1. MnNiSSe (Pmc21, orthorhombic): DFT-PBEsol lattice constant a 3.723 Å, lattice constant b 5.599 Å, lattice constant c 6.521 Å, density 5.489 g/cm³, mean distance to the nearest neighbour 2.208 Å, shortest distance from Se to its first shell of neighbours 2.348 Å
2. Ba2SnTiO6 (P4mm, tetragonal): DFT (LDA) mean electron effective mass 0.50 m_e
3. ordered AlTe0.25Se0.5S0.25 (P3m1, trigonal), -1.5% equibiaxial strain in (0001): GW (G₀W₀@PBE) computed band gap 1.29 eV
4. InAlN2 (P3m1), -3% uniaxial strain along [0001]: PBE+D3(BJ) hole mass (harmonic mean over directions) 0.497 m_e, energy relative to the unstrained cell 9.078 meV/atom, uniaxial stress, positive in tension -7.084 GPa
5. Cd2SeTe (P3m1), +2.4% biaxial strain in the (0001) plane: GLLB-SC computed band gap 0.79 eV
6. Fe2PtNi (Cmmm), -2% uniaxial strain along [001]: DFT (LDA) density of states within about 0.2 eV of the Fermi level 0.711 states/eV per atom, mean Fermi velocity 3.833 10⁵ m/s, spin polarisation near the Fermi level -34.77 %, largest spin moment on one atom 2.645 μB
7. ordered Cd0.5Zn0.5Ga2O4 (F-43m, cubic): DFT-PBEsol (remark: doubtful) hole mass (harmonic mean over directions) 1.909 m_e
8. AlTaO4 (I41md), +1.5% biaxial strain in the (001) plane: DFT-PBE computed smallest direct gap 2.705 eV
9. VSSe, sheet, +1% biaxial strain in its plane: DFT-PBE largest spin moment on one atom 0.928 μB, energy relative to the unstrained cell 1.996 meV/atom, mean in-plane stress, positive in tension 1.161 N/m
10. molybdenum ditelluride, nanosheet: DFT-PBE (remark: without LO-TO splitting) highest zone-center phonon frequency 281 cm-1
11. InGa3Al2P6 (R3, rhombohedral): DFT-PBEsol (remark: without LO-TO splitting) highest zone-center phonon frequency 447 cm-1
12. ZrPtS4 (P2/m, monoclinic), -3% strain applied along the [010] axis: PBE0@PBE computed band gap 1.89 eV
13. ordered AlSb0.5As0.5 (P-4m2, tetragonal): DFT-r2SCAN mean electron effective mass 0.18 m_e
14. ordered Mg0.5Zn0.5O (Cm, monoclinic), Cm atomic arrangement with 54% mixed pairs: DFT-PBE volume 12.3 Å³/atom
15. columbite titanium dioxide: DFT-PBEsol volume 10.2 Å³/atom; vs expt.: TiO2 (P42/mnm): volume = 10.39 Å³/atom (300 K, diffraction)
16. TaNbO5 (Pmm2, orthorhombic): PBE0@PBE computed smallest direct gap 5.225 eV
17. TiTaRu2 (Fm-3m, cubic), P = 3 GPa: DFT-r2SCAN lowest optical phonon at the zone centre (negative if imaginary) 169.8 cm⁻¹
18. GeSi3O8 (Cmmm), -1.6% biaxial strain in the (001) plane: DFT (LDA) volume 7.9 Å³/atom
19. CSiO4 (F-43m, cubic): MACE-MPA-0 (machine-learned potential) (remark: without LO-TO splitting) highest zone-center phonon frequency 1299 cm-1
20. magnesium titanate (P4mm, tetragonal), P = 10 GPa: DFT (LDA) change in volume -8.974 %
21. titanium disulfide (P-3m1, trigonal), +3% equibiaxial strain in (0001), other strain components zero: PW91 (remark: doubtful) density of states within about 0.2 eV of the Fermi level 0.138 states/eV per atom
22. IrPtAgAl (P4mm): DFT-PBE (remark: doubtful) lattice constant c 7.529 Å
23. Pb2ZrSnO6 (Amm2): DFT-PBE volume 14.7 Å³/atom
24. LaZn2 (P6/mmm): DFT (LDA) computed band gap 0.00 eV
25. CoCuAl2 (P3m1): DFT (LDA) density of states within about 0.4 eV of the Fermi level 0.620 states/eV per atom, spin polarisation near the Fermi level -25.96 %, largest spin moment on one atom 1.583 μB
26. Ni2InBi (Immm, orthorhombic), at the lattice parameters of Ni2InSb: DFT-PBE density of states within about 0.2 eV of the Fermi level 0.569 states/eV per atom, mean Fermi velocity 5.365 10⁵ m/s
27. potassium nonachlorodimolybdate(III) (P63/mmc, hexagonal), +3.6% equibiaxial strain in (0001): DFT-PBE lattice constant a 7.431 Å, lattice constant c 17.40 Å, density 2.507 g/cm³, mean distance to the nearest neighbour 2.639 Å, shortest distance from K to its first shell of neighbours 3.299 Å, longest distance from K to its first shell of neighbours 4.001 Å
28. IrNi3Cu2Al4 (P3m1): PET-OMat-S (machine-learned potential) lowest optical phonon at the zone centre (negative if imaginary) 72.97 cm⁻¹
29. Hf5Co9As7 (Amm2, orthorhombic): DFT-PBE volume 14.4 Å³/atom
30. PtAgRhAl (Pmmm, orthorhombic): PET-OMat-S (machine-learned potential) volume 15.2 Å³/atom
31. ordered Hf0.5Zr0.5Se2 (Pmmn, orthorhombic): DFT (LDA) formation energy -1.09 eV/atom
32. ordered PtGe0.25Si0.75 (Pm, monoclinic): DFT-PBE volume 15.8 Å³/atom